Computed values

rev-vdW-DF2 run on Mo2W2SeTe7 (P3m1), -2% biaxial strain in the (0001) plane (remark: doubtful) finished: strain-induced change in total energy = 10.65 meV atom⁻¹
optB88-vdW run on hexagonal hafnium diboride (remark: without LO-TO splitting) finished: highest Γ-point phonon frequency = 784 cm⁻¹
r2SCAN+rVV10 run on HfSiCSn (R3m) finished: crystallographic density Dx = 8.156 g cm⁻³, nearest-neighbor distance averaged over all atoms = 2.206 Å, a-axis lattice constant = 3.137 Å, unit cell dimension c = 24.17 Å, average Hf-site bond length (first coordination sphere) = 2.782 Å
PBE run on GeSi13 (R3m), -2% uniaxial strain along [1-100] finished: calculated minimum vertical band gap = 1.324 eV
PBEsol run on tungsten trisulphide (Pm-3m) finished: mean atomic volume = 24.9 Å³ per atom
PET-OMat-S (machine-learned potential) run on intermetallic LiCdBi (F-43m), on the lattice of LiMgBi finished: arithmetic mean of the Voigt and Reuss shear moduli = 22.63 GPa, VRH Young's modulus = 57.17 GPa, elastic constant C11 = 63.58 GPa, elastic constant C12 = 28.58 GPa, elastic constant C44 = 26.87 GPa, Poisson's ratio from the Hill-averaged bulk and shear moduli = 0.263
PBEsol run on Cu2Sb-type manganese aluminum germanide finished: E_form = -0.23 eV/atom
PBEsol run on TiMoN (titanium molybdenum nitride) (I41md), -2.4% uniaxial strain along [100] finished: mean atomic volume = 11.8 Å³ per atom
LDA (VWN) run on calomel (dimercury dichloride) finished: conduction-band effective mass = 0.55 m0
B3PW91 run on Al3NP2 (P3m1) finished: calculated minimum vertical band gap = 1.311 eV
r2SCAN run on pyrite-type RuS2 (Pa-3), +0.75% biaxial strain in the (001) plane finished: crystallographic density Dx = 6.070 g cm⁻³, nearest-neighbor distance averaged over all atoms = 2.247 Å, shortest S nearest-neighbour distance = 2.190 Å, longest S bond length in the first coordination shell = 2.375 Å, strain perpendicular to the (001) plane = -0.198 % [experiment: unstrained RuS2 (laurite, Pa-3): density 6.43 g/cm³]
PBEsol run on GeSi2 (C2/m), +3% biaxial strain in the (001) plane (remark: doubtful) finished: strain-induced change in total energy = 19.47 meV atom⁻¹
PBEsol run on IrSbSe (Pca21), on the lattice of IrSbS finished: calculated minimum vertical band gap = 1.133 eV
r2SCAN run on RhCo2 (P-3m1) finished: net spin moment = 1.36 μ_B/atom
PBE run on orthorhombic nickel monogermanide, +1.6% biaxial strain in the (001) plane finished: mean atomic volume = 13.9 Å³ per atom [experiment: unstrained NiGe (Pnma): volume 13.40 Å³/atom (diffraction)]
SevenNet-0 (machine-learned potential) run on rocksalt lead(II) telluride, -2% biaxial strain in the (001) plane finished: mean atomic volume = 34.1 Å³ per atom [experiment: unstrained PbTe (Fm-3m): volume 33.73 Å³/atom (diffraction)]